- ordered Sc$_{0.25}$Ga$_{0.25}$Al$_{0.5}$N (Cm, No. 8): GGA-PBE length of lattice vector a 11.86 angstrom, cell length b 3.244 angstrom, c 5.619 angstrom, ρ$_{calc}$ 3.919 g/cm³, mean nearest-neighbour (NN) spacing 1.934 angstrom, conventional unit cell angle β 118.3 °
- Ag$_2$AlLi (Fm$\bar{3}$m, No. 225): optB88-vdW formation energy per atom -0.27 eV/atom
- HfTiO4 (C2/m), +3% uniaxial strain along [010], other dimensions held: GGA-PBEsol (remark: doubtful) strain energy E$_s$ 10.11 meV/atom
- O$_4$SiTi (C2, No. 5), under biaxial strain of +2% in the (001) plane: HSE06+D3(BJ)-ATM calculated VBM–CBM gap 5.47 eV
- CaCsHfNbO$_6$ (F$\bar{4}$3m, No. 216): MACE-MPA-0 (machine-learned potential) formation energy per atom -2.88 eV/atom
- Cl$_6$Cs$_2$Ge (Fm$\bar{3}$m, No. 225), (001) biaxial strain, ε$_∥$ = -2.25%, ε$_⊥$ = 0: GGA-PBE calculated VBM–CBM gap 2.10 eV
- anatase O$_2$Ti: GGA-PBEsol (remark: without LO-TO splitting) highest-frequency Γ mode without LO–TO splitting 623 cm^-1 [experiment: highest zone-centre phonon = 639 cm⁻¹ (anatase, powder, Raman)]
- AlFeBi₂O₆ (R3, no. 146), uniaxial [0001] strain of +1.5%: GGA-PBEsol (remark: not the ground state) net spin moment 0.50 μB per atom
- ordered ScIn$_{0.5}$Ga$_{0.5}$O$_3$ (R3, No. 146), under biaxial strain of +1.5% in the (0001) plane: GGA-PBE V/N 12.0 Å3/atom
- MnP$_2$Sr (P4/nmm, No. 129): GGA-PBE (remark: not the ground state) net spin moment 0.00 μB per atom
- α-NaS, under an applied pressure of 0.5 GPa: PET-OMAD-S (machine-learned potential) wavenumber of the lowest-lying optical phonon at the Brillouin zone centre (negative if imaginary) 58.43 cm^-1
- Mg7ZnO8 (Cmmm): DFT-LDA conduction-band effective mass 0.36 m0
- ordered YPtP$_{0.5}$Sb$_{0.5}$ (R3m, No. 160): MACE-MPA-0 (machine-learned potential) formation energy per atom -1.09 eV/atom
- Al$_3$As$_2$Sb (I$\bar{4}$m2, No. 119): DFT-LDA (remark: doubtful) conduction-band effective mass 0.39 m0
- As$_2$Ga$_3$Sb (I$\bar{4}$m2, No. 119): r²SCAN formation energy per atom -0.35 eV/atom
- tetragonal O$_3$PbV, (001) biaxial strain, ε$_∥$ = +2.25%, ε$_⊥$ = 0: GGA-PBE net spin moment 0.00 μB per atom